First-principles data

We ran PBEsol on half-Heusler RhTiSb in F-43m, no. 216 (remark: without LO-TO splitting) and found that its top zone-centre optical mode is 234 1/cm. We ran r2SCAN on hcp Y (+1.5% biaxial strain in the (0001) plane, other dimensions held) and found that its lowest ω$_{opt}$(Γ) (< 0 if imaginary) is 87.47 1/cm, its ab-plane electron-phonon resistivity at 300 K is 84.68 micro-ohm cm, its ρ$_{ph}$(300 K) along c is 33.76 micro-ohm cm, its electron-phonon mass enhancement parameter λ is 0.637 and its electron MFP at 300 K is 2.175 nm. In the lab, unstrained Y (hexagonal, P63/mmc) shows a resistivity of 35 μΩ cm (along c). In the lab, unstrained Y (α, P63/mmc) shows an electron–phonon coupling constant of 0.3. In the lab, unstrained Y (α, hcp, P63/mmc) shows a resistivity of 72 μΩ cm (in the basal plane, 298 K). When Hf2Ge in I4/mcm (+2.4% biaxial strain in the (001) plane, other dimensions held) is calculated with PET-OMAD-S (machine-learned potential), the E$_{strain}$ is 17.73 meV/atom and the average in-plane stress (tensile positive) is 6.015 GPa. When Zn$_2$SrSb$_2$ in P-3m1, no. 164 (+4.5% biaxial strain in the (0001) plane) is calculated with PET-OMAD-S (machine-learned potential), the volume per atom is 27.6 Å^3/atom. In the lab, unstrained Zn2SrSb2 (P-3m1) shows a volume of 27.06 Å³/atom (diffraction).